HfOS (hafnium oxysulfide) in P213, -3% axial strain in the [001] direction; r2SCAN meta-GGA; ε(0): 15.4
YFeO3 (yttrium orthoferrite) in P4mm; MACE-MPA-0 (machine-learned potential) (remark: not the ground state); average volume per atom: 13.5 A^3/atom; vs lab value: YFeO3 (Pnma): volume = 11.19 Å³/atom (diffraction)